Calculated properties

[rev-vdW-DF2] Ge2Bi2O5 (space group #164): calculated band gap = 0.00 eV
[GLLB-SC] ZrSSe, sheet, +1.5% biaxial strain in its plane: hole effective mass mh* harmonically averaged over directions = 0.280 m_e
[LDA] PbMgSe2 (space group P3m1): volume per atom = 30.6 Å^3/atom
[SevenNet-l3i5 (machine-learned potential)] HfTa3O8 (space group C2/m): formation enthalpy = -2.77 eV per atom
[PBE] Ni4AlSi (space group #187): density of states N(E) averaged over approximately EF ± 0.2 eV = 0.546 states/eV per atom
[LDA] GaSb (space group #166), P = 2 GPa: density of states N(E) averaged over approximately EF ± 0.2 eV = 0.519 states/eV per atom, average vF = 12.57 10⁵ m/s
[PBEsol] Al3N2As (space group #156): volumetric mass density = 3.763 g/cm3, mean NN distance = 1.988 Å, a = 3.268 Å, c-axis lattice parameter = 8.773 Å, mean bond length between the N site and its 4 nearest neighbours = 1.946 Å
[PBE] Bi2Te3, ultrathin sheet, +1% in-plane biaxial strain: calculated band gap = 0.84 eV
[rSCAN] ordered Ga0.75Al0.25N (space group #156): calculated minimum direct band gap = 2.728 eV; vs experiment: Ga0.75Al0.25N (alloy, P63mc): band gap 3.95 eV (film, 106 nm, 300 K, spectroscopic ellipsometry)
[PBEsol] ordered Ge0.75Si0.25 (space group #160), [0001]–[11-20] shear strain: +1.2%: elastic strain energy = 0.469 meV atom⁻¹, shear stress τ = 0.567 GPa
[PET-OMat-S (machine-learned potential)] Ta6AlSiC4 (space group #187) (remark: without LO-TO splitting): highest optical phonon frequency at Γ = 644 cm⁻¹
[rigid-ion Morse (force field)] MgZnO2 (space group C2), +1.5% uniaxial strain along [010]: volume per atom = 11.9 Å^3/atom
[LDA] cubic CaVO3, P = 12 GPa: volume per atom = 9.9 Å^3/atom
[LDA (VWN)] A15 V3Pb, uniaxial strain ∥ [111]: -1.6%: density of states N(E) averaged over approximately EF ± 0.2 eV = 1.391 states/eV per atom
[HSE06@PBE] HfGe2Si3N8 (space group Pm): calculated band gap = 4.02 eV
[GFN1-xTB (tight binding)] CuPt-ordered Ga0.5Al0.5As (space group #160), uniaxial strain ∥ [0001]: -1.5%: volume per atom = 22.7 Å^3/atom
[PET-OMAD-S (machine-learned potential)] Ti2InN MAX phase, [0001] axis strained by +3%, remaining dimensions unchanged: elastic strain energy = 8.470 meV atom⁻¹, axial stress under uniaxial loading (tensile positive) = 6.426 GPa
[PBEsol] YRu3Al2 (space group #191): formation enthalpy = -0.33 eV per atom
[r2SCAN] alpha-Sn: volume per atom = 35.4 Å^3/atom; vs experiment: volume 34.19 Å³/atom (diffraction)
[r2SCAN] Al2InGaO6 (space group P-3m1): calculated minimum direct band gap = 3.243 eV
[PBE0@PBE] wurtzite ZnSe (space group P63mc), +3% biaxial strain in the (0001) plane, other dimensions held: calculated minimum direct band gap = 2.640 eV; vs experiment: unstrained ZnSe (wurtzite, P63mc): band gap 2.8 eV (300 K, direct)
[PET-OMat-S (machine-learned potential)] La2FeScO6 (space group R-3), +1.5% uniaxial strain along [0001]: volume per atom = 12.9 Å^3/atom
[PBE+D3(BJ)] zinc-blende AlN: bulk modulus B = 196 GPa; vs experiment: AlN (P63mc): bulk modulus 200 GPa
[r2SCAN] Hf2Sn2S7Se (space group #8), uniaxial strain ∥ [001]: +1%: d_max from S to its first coordination shell = 2.674 Å, average transverse strain = -0.228 %